Simulation summary

MACE-MPA-0 (machine-learned potential) gives monoclinic AlScLa2O6 (C2/m) a formation energy of -3.6 eV per atom.

DFT-LDA gives trigonal Cd2PI (P3m1) (-0.8% biaxial strain parallel to (0001)) (remark: without LO-TO splitting) a highest zone-center phonon of 303 cm⁻¹.

PBE+D3(BJ) gives monoclinic indium monotelluride (InTe) (C2/m) (in the unit cell of InSe) a lowest optical phonon at the zone centre (negative if imaginary) of 32.89 cm⁻¹.

r2SCAN meta-GGA predicts that monoclinic ordered In0.75Sc0.25N (Pm) has a calculated smallest direct gap of 1.045 eV.

DFT-LDA predicts that WReS3Se (P3m1) has a density of states within about 0.2 eV of the Fermi level of 0.594 states/eV per atom and a largest spin moment on one atom of 0.002 μB.

GW (G0W0@LDA) predicts that Ga2AlN3 (P3m1) has a calculated band gap of 3.7 eV. In the lab, Ga2AlN3 (alloy, P63mc) shows a band gap of 4.09 eV (film, photoluminescence peak).

r2SCAN meta-GGA gives monoclinic InSc2La2N5 (C2/m) a hole mass (harmonic mean over directions) of 0.742 m_e.

DFT (PBE) predicts that BaVO2S (Pmm2) (+2.25% uniaxial strain along [010], other dimensions held) has a magnetic moment of 0.2 μB per atom.

DFT-LDA gives orthorhombic ordered Ge0.125Si0.875 (Pmm2) (at 4 GPa) (remark: without LO-TO splitting) a highest zone-center phonon of 533 cm⁻¹.

DFT-LDA predicts that hexagonal B2NP (P-6m2) has a formation energy of 0.1 eV per atom.

MACE-MPA-0 (machine-learned potential) gives Na3CuCl4 (P-43m) a shear modulus (Hill average) of 4.68 GPa, a Young's modulus (Hill average) of 13.14 GPa, an elastic constant C11 of 26.14 GPa, an elastic constant C12 of 20.93 GPa and an elastic constant C44 of 6.94 GPa.

DFT-LDA gives hexagonal MoNbS4 (P-6m2) (+3% biaxial strain parallel to (0001)) a volume of 18 Å³ per atom.

MACE-MPA-0 (machine-learned potential) predicts that a two-dimensional structure of Sn2GeCdO4 (in the unit cell of Sn2GeZnO4) has a lowest optical phonon at the zone centre (negative if imaginary) of -95.71 cm⁻¹.

HSE03 predicts that TiO2 (P3221) (on the lattice of SnO2) has a calculated smallest direct gap of 4.876 eV. Measurements on unstrained TiO2 (anatase, I41/amd) find a smallest direct gap of 3.98 eV (experiment quoted from earlier work).

DFT (PBEsol) predicts that rhombohedral ordered Na0.5Li0.5NbO3 (R3) (+2% biaxial strain parallel to (0001)) has a volume of 12 Å³ per atom.

DFT (PBEsol) predicts that monoclinic ordered CdS0.25Se0.5Te0.25 (Pm) (+1.5% biaxial strain parallel to (010)) has a volume of 29 Å³ per atom.

r2SCAN meta-GGA gives galena (lead sulfide) (Fm-3m) a bulk modulus of 58 GPa. In experiments on PbS (Fm-3m), the bulk modulus is 52.8 GPa.

r2SCAN meta-GGA predicts that Cu2NiSn (Fm-3m) has a formation energy of 0.1 eV per atom. Measurements on Cu2NiSn (alloy, Fm-3m) find a formation enthalpy of -56.39 kJ/mol (298 K, tin solution drop calorimetry).

DFT (PBEsol) predicts that orthorhombic In3AsSb2 (Imm2) (ε_[100] = -0.75%, uniaxial) has an energy relative to the unstrained cell of 0.370 meV/atom and a uniaxial stress, positive in tension of -0.461 GPa.

PET-OMat-S (machine-learned potential) gives tetragonal Al4CuRh (P4/mmm) a shear modulus (Hill average) of 44.82 GPa, a Young's modulus (Hill average) of 118.2 GPa, an elastic constant C11 of 182.6 GPa, an elastic constant C12 of 34.45 GPa, an elastic constant C13 of 89.80 GPa and an elastic constant C33 of 203.5 GPa.

PET-OMAD-S+D3(BJ) (machine-learned potential) predicts that tetragonal ordered CdSe0.5Te0.5 (P-4m2) (remark: without LO-TO splitting) has a highest zone-center phonon of 182 cm⁻¹.

DFT (PBEsol) predicts that rhombohedral Rh2ScY4Mg (R-3m) has a calculated band gap of 0.0 eV.

DFT-LDA gives trigonal Pt3Co5SiGe3 (P3m1) a magnetic moment of 0.1 μB per atom.

DFT-LDA gives rhombohedral MoSnLi2O6 (R-3) a density of 5.287 g/cm³, a mean distance to the nearest neighbour of 1.919 Å, a lattice constant a of 5.040 Å, a lattice constant c of 13.90 Å and a mean distance from the Sn site to its 6 nearest neighbours of 2.044 Å.

DFT (PBEsol) predicts that rhombohedral Li2Br3 (R-3c) (at 6 GPa) has a density of states within about 0.2 eV of the Fermi level of 0.880 states/eV per atom.

DFT-LDA predicts that tetragonal SnMgO2 (P4mm) has a calculated band gap of 1.6 eV.

HSE06 hybrid DFT gives monoclinic VTiNb2O8 (Cm) a largest spin moment on one atom of 1.401 μB.

WC predicts that SrSe2 (I4/mcm) (on the lattice of SrS2) has a calculated smallest direct gap of 1.476 eV.

DFT (PBE) gives double perovskite strontium zinc tungstate (P21/c) (+0.75% biaxial strain parallel to (001)) a volume of 13 Å³ per atom. When unstrained Sr2ZnWO6 (P21/c) is measured, the volume is 12.52 Å³/atom (diffraction).

rSCAN predicts that rhombohedral AlGaScInO6 (R3) (ε_[0001] = +1.5%, uniaxial) has a calculated smallest direct gap of 3.697 eV.

DFT (PBEsol) gives orthorhombic Nb3TiO8 (Immm) (at 16 GPa) a volume of 11 Å³ per atom.

DFT (PBE) gives Y2PTe2O (P-3m1) a density of 6.163 g/cm³, a mean distance to the nearest neighbour of 2.664 Å, a lattice constant a of 3.722 Å, a lattice constant c of 10.78 Å and a mean distance from the O site to its 6 nearest neighbours of 2.486 Å.